## MgFeVMo3O14 [P1]
r²SCAN+U results
remark: without LO-TO splitting
highest-frequency Γ mode without LO–TO splitting: 1009 1/cm

## MgZnTe2 [P-4m2]
HSEsol results
remark: without LO-TO splitting
highest-frequency Γ mode without LO–TO splitting: 279 1/cm

## monoclinic CuMnO2
r²SCAN+U results
remark: without LO-TO splitting
highest-frequency Γ mode without LO–TO splitting: 680 1/cm
measured: highest zone-centre phonon 679 cm⁻¹ (powder, Raman scattering at room temperature)

## ScAl3N4 [Amm2]
r2SCAN results
remark: without LO-TO splitting
highest-frequency Γ mode without LO–TO splitting: 741 1/cm

## ZnV2O4 [I4_1/a]
r²SCAN+U results
remark: without LO-TO splitting
highest-frequency Γ mode without LO–TO splitting: 679 1/cm

## Sr2Si5N8 [Pmn21]
r2SCAN results
remark: without LO-TO splitting
highest-frequency Γ mode without LO–TO splitting: 1159 1/cm

## strontium zinc oxide [Pmc2_1]
HSE06 results
remark: without LO-TO splitting
highest-frequency Γ mode without LO–TO splitting: 605 1/cm

## Rb2SbB3O8 [P2_1/c]
r²SCANh results
remark: without LO-TO splitting
highest-frequency Γ mode without LO–TO splitting: 1401 1/cm